[vdW-DF] ordered In₀.₆₂₅Ga₀.₃₇₅P₀.₅As₀.₅ (space group Cm), +0.5% (010) biaxial strain: computed minimum direct band gap = 0.251 eV
[HISS] scheelite-type CaMoO₄ (space group I4₁/a): computed minimum direct band gap = 5.370 eV; vs expt.: band gap 3.87 eV (powder, optical band gap)
[DFT-HSE06] Mg2 Se2 Sn3 Te3 (space group Immm), +0.75% (001) biaxial strain: computed minimum direct band gap = 0.781 eV, strain energy per atom = 0.943 meV per atom, mean in-plane normal stress in the tension-positive convention = 0.724 GPa
[DFT-HSE06] Ga6NP4As (space group P3m1), at 5 GPa (remark: doubtful: the run may have ended in a false, metastable or unconverged electronic or spin state): computed minimum direct band gap = 0.157 eV
[DFT-PBEsol] Sr2BiSbO6 (space group R-3): computed minimum direct band gap = 2.788 eV
[HSEsol] B2 Ga1 In4 P7 (space group Imm2): computed minimum direct band gap = 0.893 eV
[DFT-HSE06] ordered AlO₃Br₀.₅Cl₀.₅ (space group R3m), in the Tl₂O₆BrCl lattice: computed minimum direct band gap = 3.209 eV
[HLE17] Cd3ZnSSe3 (space group P3m1): computed minimum direct band gap = 1.577 eV